Calculated properties

1. Al3 As1 B1 Sb3 (Amm2): LDA E_f -0.04 eV/atom
2. Co2 Ge1 La1 Si1 (I4mm): GGA-PBEsol E_f -0.71 eV/atom
3. PbB2Se4 (I422): PET-OMat-S (machine-learned potential) E_f -0.23 eV/atom
4. C2 Hf1 Si1 (P63mc): r²SCAN E_f -0.21 eV/atom
5. Ag1 Ni2 Sb1 (Fm-3m): LDA E_f -0.04 eV/atom
6. Cd2MgS3 (P63mc): r2SCAN+rVV10 E_f -1.12 eV/atom
7. In3 N1 P2 (Imm2): r²SCAN E_f -0.19 eV/atom
8. Ge3 La1 Pt1 (I4mm): r²SCAN E_f -0.80 eV/atom
9. GeSn10C (P3m1): r2SCAN+SOC E_f 0.33 eV/atom
10. Mo1 S1 Te1 (P-6m2): RPA@PBEsol (remark: doubtful: it includes the strain energy of another functional's geometry) E_f -0.60 eV/atom
11. Mg6Au2Pd (P-3m1): rMS-RPBEl E_f -0.48 eV/atom
12. Mg2 Si1 (P4/nmm): GGA-PBEsol E_f -0.08 eV/atom; vs experimental value: Mg2 Si1 (Fm-3m): formation enthalpy = -67 kJ/mol, or -0.23 eV/atom